Calculated properties

Ba3WO5Cl2 in P21/m, neutral tungsten vacancy defect (v_W), 44-atom host supercell by LDA+U => net spin moment of the cell 2 μB, largest spin moment on one atom 0.489 μB
Bi2Te3-type In2Te3 in R-3m, substitutional germanium impurity at the indium site (Ge_In), 1 out of 14 by PET-OMat-S (machine-learned potential) (remark: doubtful: it includes the strain energy of another functional's geometry) => substitution energy 0.5 eV
Zr3NbN4 (zirconium niobium nitride) in R-3m, (11-20) facet, 4.8-Å-thick slab by r²SCAN => work function 3.2 eV
Pd-Cu compound Pd2Cu in I4/mmm, (110) facet, 9.6-Å-thick slab by HISS => calculated band gap 0.0 eV
Cu6InO8 in Fm-3m, Pb substituting for In, 1 in 4 by HSE06 => substitution energy 1.9 eV
U2PtC2 (uranium platinum carbide) in I4/mmm, (110) facet, 4.9-Å-thick slab by LDA => magnetic moment 0.7 μB/atom
Au-Ag compound Au2Ag in Pnma, (100) facet, 8.7-Å-thick slab by PBEsol (remark: doubtful) => density of states within about 0.2 eV of the Fermi level 0.305 states/eV per atom
CeCoGeH, (100) film, about 10 Å thick, with Y for the outermost Ce by HSE06 => density of states within about 0.2 eV of the Fermi level 0.215 states/eV per atom
delafossite ScCuO2 in R-3m, Sn substituting for Sc, 1 in 13 by HSE06 => calculated widest gap near the Fermi level 1.843 eV, calculated gap between filled and empty levels 1.033 eV, net spin moment of the cell 1 μB, largest spin moment on one atom 0.356 μB [experiment: undoped ScCuO2 (3-layer polytype, R-3m): optical gap 3.88 eV (powder, UV-vis absorption spectra)]
Sr2Au3Ga in Pmm2, Zn substituting for Ga, 1 in 4 by HSE06 => density of states within about 0.4 eV of the Fermi level 0.452 states/eV per atom
LaCN2F(100) surface in Cmcm, 3.8-Å-thick slab by LDA => electron affinity 3.6 eV
LuScNb2Si2 (lutetium scandium niobium silicide) in P4mm by PBEsol => density of states within about 0.4 eV of the Fermi level 0.777 states/eV per atom, energy of mixing from ScNbSi and LuNbSi in the P4/nmm structure 3.314 meV/atom